When Ba4 H1 I1 N2 (R3̄m) is calculated with HSE06, the calculated minimum direct band gap is 2.01 eV.
When Os2 Sb1 Sc1 (Fm3̄m) is calculated with r²SCAN+rVV10, the formation energy is -0.22 eV per atom.
When B1 Mg2 Pd6 (Fm3̄m) is calculated with r2SCAN, the formation energy is -0.60 eV per atom.
When scheelite-type AgIO₄ is calculated with r²SCAN+rVV10, the crystal density is 5.99 g/cm3, the energy relative to competing phases is 142 meV per atom and the cohesive energy Ec is 2.85 eV per atom. Experimentally, it has a density of 5.68 g/cm³ (tetragonal).
When Br1 Ga1 Te1 (P3m1) is calculated with r²SCAN+rVV10, the crystal density is 4.77 g/cm3, the energy relative to competing phases is 23 meV per atom and the cohesive energy Ec is 2.99 eV per atom. Experimentally, Br1 Ga1 Te1 (phase not stated) has a density of 4.83 g/cm³.
When half-Heusler NaMgP (carriers: holes) is calculated with PBEsol, with the gap widened to HSE06's, the high-frequency dielectric constant with the band gap corrected to the HSE06 value is 6.3 and the total (electronic + ionic) dielectric constant with the gap shifted to that of HSE06 is 10.8.
When Ho1 Ru2 Si2 (I4/mmm) is calculated with r2SCAN, the atomic volume is 16.4 Å3/atom. When it is measured, the volume is 16.37 Å³/atom (diffraction).
We ran optB86b-vdW on MoO2Br2 (Fmm2) and found that its atomic volume is 22.6 Å3/atom.
When Ag2 As3 Li7 (I4̄m2) is calculated with HSE06, the calculated minimum direct band gap is 1.12 eV, the crystal density is 4.49 g/cm3 and the energy relative to competing phases is 26 meV per atom.
When Cu1 Li2 Si1 (F4̄3m) is calculated with PBEsol, the crystal density is 3.65 g/cm3 and the total density of states (TDOS) at EF is 0.25 per eV per atom.
We ran r2SCAN on O3 Zn1 Zr1 (R3c) (remark: without LO-TO splitting) and found that its maximum zone-center phonon frequency (no LO-TO splitting) is 737 cm⁻¹.
When Ge1 O6 Sr2 Ti1 (Fm3̄m) is calculated with r²SCANh, the magnetization M is 0.00 Bohr magnetons per atom.
When I1 La2 Ni1 Zn1 (P6̄m2) is calculated with r²SCAN+rVV10, the crystal density is 6.42 g/cm3, the energy relative to competing phases is -10 meV per atom, the cohesive energy Ec is 4.09 eV per atom and the total density of states (TDOS) at EF is 0.56 per eV per atom.
We ran HSE06 on Bi1 Cl6 Cs2 Tl1 (R3̄) and found that its calculated band-gap energy is 3.08 eV.
We ran phonons alone in r²SCAN, at 300 K on Ra3Al2Sn2 (Immm) and found that its electron λ_mfp (300 K, r2SCAN) is 6.3 nm.
When Ba1 P2 Rh2 (I4/mmm) is calculated with r2SCAN, the crystal density is 6.79 g/cm3, the energy relative to competing phases is -95 meV per atom, the cohesive energy Ec is 5.03 eV per atom and the total density of states (TDOS) at EF is 0.66 per eV per atom.